Calculated properties

Formula; Space group; Case; expt.; Method; Remark; Result
Hf3S3Se2Te; -; neutral Hf vacancy (next to 5 S and 1 Se) in a sheet, 27-atom cell; -; hybrid DFT (HSE06); -; "calculated widest gap near the Fermi level 1.625 eV; calculated gap between filled and empty levels 1.625 eV"
PtCo; No. 11; -; -; PBEsol+DMFT; -; "largest lasting moment of a d shell in the paramagnet 1.287 μB; largest instantaneous moment of a d shell 1.797 μB; mass enhancement of the quasiparticles 2.721"
Be2H4BNO3F2; R3; Si substituting for B, 1 in 4; -; HSE06+D3; -; "lattice constant a 4.475 Å; lattice constant c 19.37 Å; mean distance from the doped site to its 3 nearest neighbours 1.626 Å; change in volume per atom 2.978 %"
HgZn4SeTe4; R3m; -; -; DFT (PBEsol); -; "elastic constant C44 18.92 GPa; Poisson's ratio (Hill average) 0.314; longitudinal speed of sound in a polycrystal 3.531 km/s; transverse speed of sound in a polycrystal 1.837 km/s; elastic Debye temperature 201.5 K"
Bi2MgSrCs2; No. 115; -; -; DFT (PBEsol); -; "calculated widest gap near the Fermi level 0.636 eV; calculated gap between filled and empty levels 0.636 eV"
BiAg2SrF8; No. 2; -; -; OFR2; doubtful: the average over energy may be far from the value at the Fermi level itself, and can even change the other way; density of states within about 0.4 eV of the Fermi level 0.506 states/eV per atom
VCuRb2S4 (010); No. 70; 16.6 Å film; -; r²SCAN+D3(BJ)-ATM; -; surface energy 0.39 J/m2
ScRuSi; P-62m; Ga substituting for Si (9-fold site), 1 in 9; -; DFT (r2SCAN); -; substitution energy 0.55 eV
As2O3; -; neutral O vacancy (V_O) (site 2 of 3) in a sheet, 20-atom cell, O-rich; -; MACE-MPA-0 (machine-learned potential); -; defect formation energy 2.80 eV
In5P3As2; C2; (100) surface, 4.7 Å film; -; DFT (r2SCAN); -; "mean distance to the nearest neighbour 2.495 Å; distance between the film's outermost nuclei 3.780 Å; shortest distance between two atoms 2.302 Å"
PtCo3Sc2; No. 166; -; -; MACE-MPA-0 (machine-learned potential); -; "elastic constant C44 60.04 GPa; Poisson's ratio (Hill average) 0.333"
Sr2Ba2P2O (100); No. 139; 4.8 Å film; -; hybrid DFT (HSE06); -; calculated band gap 1.13 eV
AlZn2Ag4; No. 65; neutral Zn vacancy (V_Zn), 28-atom cell; -; DFT (r2SCAN); -; "mean outward shift of the defect site's first shell of neighbours -0.069 Å; largest shift of a host atom 0.150 Å"
ThCr2Si2-type Rh2SrAs2 (100); -; 8.1 Å film; -; r²SCAN+SOC; doubtful: it includes the strain energy of another functional's geometry; surface energy 0.90 J/m2
In2BaTe4 (100); No. 125; 12.7 Å film; -; hybrid DFT (HSE06); -; calculated smallest direct gap 2.027 eV
Pd8CuSi2; Immm; (001) surface, 11.4 Å film; -; DFT (PBEsol); -; surface energy 1.75 J/m2
ZrNiGe2; P4/nmm; neutral Zr-on-Ni antisite, 32-atom cell, from the pure elements; -; hybrid DFT (HSE06); doubtful: it includes the strain energy of another functional's geometry; defect formation energy 0.77 eV
Pb3Zr5Sb; No. 193; Al substitutional on Pb (Al_Pb), 1 in 12; -; r²SCAN+SOC; doubtful: it includes the strain energy of another functional's geometry; substitution energy 0.06 eV
NbTiZr2N4; No. 99; -; -; HISS; -; density of states within about 0.4 eV of the Fermi level 0.285 states/eV per atom
YPo; Fm-3m; -; volume 30.53 Å³/atom (diffraction); PET-MAD-S 1.6 (machine-learned potential); -; volume 31.7 Å³/atom
AuCaSrP; No. 8; -; -; DFT (r2SCAN); -; energy of formation -1.00 eV/atom
Sr3SiO5; I4/mcm; Ba substituting for Sr (8-fold site), 1 in 12; -; r²SCANh; -; "calculated widest gap near the Fermi level 5.142 eV; calculated gap between filled and empty levels 5.142 eV"
RbAgH2Br4; I222; (010) surface, 12.1 Å film; -; DFT (r2SCAN); -; electron affinity 2.52 eV
Pd6Pt2Nb (100); No. 12; 11.1 Å film; -; DFT (r2SCAN); -; surface energy 1.78 J/m2
SnPb3S4; No. 166; -; -; DFT (r2SCAN); -; volume 26.1 Å³/atom
Zr2Se3Te; -; neutral Se-on-Te antisite in a sheet, 36-atom cell; -; hybrid DFT (HSE06); -; "calculated widest gap near the Fermi level 0.753 eV; calculated gap between filled and empty levels 0.753 eV"
GeSi3C3Sn; No. 6; neutral Ge vacancy (V_Ge), 32-atom cell, from the pure elements; -; DFT (PBEsol); -; defect formation energy 1.04 eV
GaInMg14; No. 123; neutral interstitial N atom (N_i), 64-atom cell, from the pure elements; -; optB86b-vdW; doubtful: it includes the strain energy of another functional's geometry; defect formation energy -1.66 eV
MgAgAs-type SnAuTm; -; -; a = 6.599 Å (powder X-ray diffraction); DFT (PBEsol); -; lattice constant a 6.666 Å
In2AlN3; P63mc; Ga substituting for Al, 1 in 8; -; DFT (PBEsol); -; substitution energy 1.55 eV
Pd9MnTi2; No. 123; Re substitutional on Mn (Re_Mn), 1 in 4; -; DFT (r2SCAN); -; "lattice constant a 3.896 Å; lattice constant c 11.69 Å; mean distance from the doped site to its 12 nearest neighbours 2.733 Å; change in volume per atom -0.170 %"
RuTiO3 (110); No. 11; 10.8 Å film; -; DFT (PBEsol); -; ionization energy 4.90 eV